| crystal | system | method | result | experiment |
|---|---|---|---|---|
| A15 Nb3Si | 2 GPa | PW91 | N(E) within ~0.2 eV of E_F 1.321 states/eV per atom | - |
| B1 LuS | - | PBE+D3 | E_f -2.0 eV/atom | formation enthalpy = -416.6 kJ/mol (powder, 298 K, Knudsen effusion mass spectrometry with Gibbs-Duhem integration) |